At the SCAN level, L12 Ag3In (under 15 GPa pressure) shows a calculated band gap of 0.00 eV. According to HSE06@PBE, BBe2F2LiO3 in #155 has a calculated band gap of 8.08 eV. At the GGA-PBE level, Br3Cl3K2Ru in #160 ((0001) in-plane biaxial strain of +3%, no out-of-plane cell relaxation) shows a calculated band gap of 0.00 eV. According to revTPSS, AsBaIPb in #25 has a calculated band gap of 0.20 eV. According to GGA-PBE, BeS2Zn in #156 ((0001) in-plane biaxial strain of +3%, no out-of-plane cell relaxation) has a calculated band gap of 2.95 eV. According to GGA-PBEsol, In3P2Sb in Imm2 (+6.75% shear strain between [010] and [100]) has a calculated band gap of 0.00 eV. At the HSE06 level, rutile GeO2 in #136 (biaxially strained by +1.5% in the (001) plane) shows a calculated band gap of 2.61 eV. As measured, unstrained GeO2 (rutile, P42/mnm) has a band gap of 4.6 eV (single crystal, spectroscopic ellipsometry). According to GGA-PBE, α-PbO2-type O2Sn has a calculated band gap of 1.34 eV. Experiment gives O2Sn (Pbcn) a band gap of 3.74 eV (film, optical transmission). At the HSE06@PBE level, BrClLi6O2 in #123 (biaxially strained by -1% in the (001) plane) shows a calculated band gap of 6.13 eV. According to GGA-PBEsol, GaN8Sc5Y2 in #123 (biaxially strained by +1% in the (001) plane) (remark: doubtful: the gap is so narrow that the bands may be crossed or inverted) has a calculated band gap of 0.05 eV. According to r²SCAN, AgTaW3 in #8 (ε_[001] = +2%, uniaxial) has a calculated band gap of 0.00 eV. According to GGA-PBE, PbSb in #123 has a calculated band gap of 0.00 eV. In the lab, PbSb (phase not stated) shows a band gap of 0 eV (a metal, no gap).